Compound & Space group & System & Functional & Remark & Mean atomic volume [Å^3/atom] & experiment \\
\hline
Bi$_{2}$Te$_{3}$ (bismuth(III) telluride) & Imm2 & - & CHGNet 0.3.0 (machine-learned potential) & doubtful: it relaxed to a cell whose proportions differ from the given one's by over 8% & 37 & Bi2Te3 (R-3m): volume 33.95 Å³/atom (diffraction) \\
BiSbTe$_{3}$ & C2/m & - & HSE06+D3 & - & 34 & - \\
BGa$_{2}$InP$_{4}$ & Pm & - & PET-OMAD-S (machine-learned potential) & - & 19 & - \\
La$_{2}$Mg & I4/mmm & pressurized to 6 GPa & r2SCAN meta-GGA & - & 28 & - \\
GeO2 & C2/m & - & SevenNet-l3i5 (machine-learned potential) & - & 22 & GeO2 (P42/mnm): volume 9.26 Å³/atom (diffraction) \\
Pd$_{2}$Si$_{2}$TiZr & P$\bar{4}$m2 & - & rSCAN & - & 18 & - \\
Bi$_{3}$GaS$_{3}$Te$_{3}$ & Pm & under biaxial strain of +2.4% in the (001) plane & r2SCAN+rVV10 & - & 30 & - \\
LaOScSe$_{2}$ & P4/nmm & - & DFT (PBEsol) & - & 22 & - \\
Hg2Zn3Se3Te2 & Cm & - & DFT (PBEsol) & - & 27 & - \\
CH$_{2}$ClI & Pna2$_{1}$ & - & PET-OMat-S+D3(BJ) (machine-learned potential) & - & 19 & volume 20.71 Å³/atom (180 K, diffraction) \\
Cd5HgS3Te3 & Cm & -1.6% biaxial strain in the (001) plane & HSE06 hybrid DFT & - & 30 & - \\
cadmoselite (cadmium selenide) & - & ε_[1$\bar{1}$00] = +2.4%, uniaxial & OFR2 & - & 28 & unstrained CdSe (P63mc): volume 28.05 Å³/atom (diffraction) \\
C$_{3}$SiTa$_{3}$Ti & R3m & - & r2SCAN meta-GGA & - & 12 & - \\
CdCu$_{2}$Se$_{2}$Te$_{2}$Ti & Fmm2 & - & r2SCAN meta-GGA & - & 26 & - \\
NaLa2TlSe3S & C2/m & C2/m order with 42% unlike pairs & PET-MAD-S 1.6 (machine-learned potential) & - & 30 & - \\
C$_{6}$Ta$_{2}$TiW$_{3}$ & P4mm & - & DFT (PBEsol) & - & 10 & - \\